- NaNO2 [Imm2]: revPBE0 average volume per atom 14.3 Å3/atom [lab value: volume 13.92 Å³/atom (diffraction)]
- cesium rubidium cadmium arsenide (CsRbCd2As2) [P4mm]: PBEsol C33 25.95 GPa, C44 9.68 GPa, VRH Poisson's ratio 0.240, polycrystalline longitudinal sound velocity 2.734 km s⁻¹, transverse elastic wave velocity in the polycrystal 1.599 km s⁻¹, elastic Debye temperature θ_D 170.2 K
- tin copper germanide (SnCuGe) [F-43m]: revTPSS E_f 0.05 eV atom⁻¹
- K2PdO3 [C2/m]: r2SCAN (remark: without LO-TO splitting) top zone-centre optical mode 519 cm⁻¹
- La3Si2N3O4 [I-4m2]: PBEsol softest optical mode frequency at q = 0 (negative if unstable) 99.33 cm⁻¹
- rock-salt InP [Fm-3m], -1.5% uniaxial strain along [111]: r2SCAN calculated E_gap 0.00 eV [lab value: unstrained InP (cubic (-43m), F-43m): band gap 1.35 eV]
- Pd [Fm-3m], +1.6% uniaxial strain along [111]: MACE-MPA-0 (machine-learned potential) strain energy 2.276 meV/atom, uniaxial stress (tension positive) 2.916 GPa
- α-Sn, -1.2% biaxial strain in the (001) plane: MACE-MPA-0 (machine-learned potential) average volume per atom 35.5 Å3/atom [lab value: unstrained Sn (Fd-3m): volume 34.19 Å³/atom (diffraction)]